First-principles data

cubic InPd (Pm-3m) was studied in BLYP, where its formation energy per atom equals -0.38 eV atom⁻¹. As measured, InPd (Pm-3m) has a formation enthalpy of -122.8 kJ/mol, or -0.6364 eV/atom (powder, 320 K, liquid-tin solution calorimetry).
Within vdW-DF2, hexagonal GaS is found to have a volume of 24.4 Å3/atom. Measurements on it find a volume of 21.57 Å³/atom (diffraction).
Within r²SCAN0, rhombohedral RbClO3 (R3m) (remark: the highest polar mode's) is found to have a zone-center transverse-optic mode frequency ωTO of 1021 cm^-1.
Within optB88-vdW, AuCu3-type Al3U is found to have a lattice parameter along the a axis of 4.288 Å. Measurements on Al3U (Pm-3m) find a = 4.287 Å (cubic).
skutterudite Ru4EuSb12 was studied in HSE06, corrected for spin-orbit coupling, where its formation energy per atom equals -0.44 eV atom⁻¹.
Ba3V2O8 (R-3m) (on the r2SCAN structure) was studied in mTASK, where its theoretical smallest valence-to-conduction band separation at the same k-point equals 5.04 eV. As measured, Ba3V2O8 (R-3m) has an optical gap of 4.0 eV (rhombohedral, fundamental absorption boundary, optical absorption).
CdCl2-type CoCl2 (R-3m) was studied in PBE0 (remark: of the electrons alone, at long wavelengths), where its refractive index equals 1.72 and its Δn equals 0.270. In the lab, it shows a refractive index of 1.51 (at 630 nm).
rock-salt RbBr (Fm-3m) was studied in HSE06+D3, where its electronic contribution to the dielectric constant equals 2.46. As measured, it has an electronic permittivity of 2.33 (rock-salt, square of optical refractive index).
LiIn (Fd-3m) was studied in r²SCAN0, where its bulk elastic modulus equals 45 GPa. Measurements on it find a bulk modulus of 39 GPa (NaTl type).
YbCl2 (Pbca) was studied in vdW-DF-cx, where its theoretical band gap equals 1.04 eV.
orthorhombic ZnCs2Ge3Te8 (P2_12_12_1) was studied in DFT (PBEsol), where its formation energy per atom equals -0.37 eV atom⁻¹.
Within r²SCAN0, cubic CsSnCl3 (Pm-3m) is found to have a lattice parameter along the a axis of 5.565 Å. Experimentally, CsSnCl3 (Pm-3m) has a = 5.589 Å (powder XRD).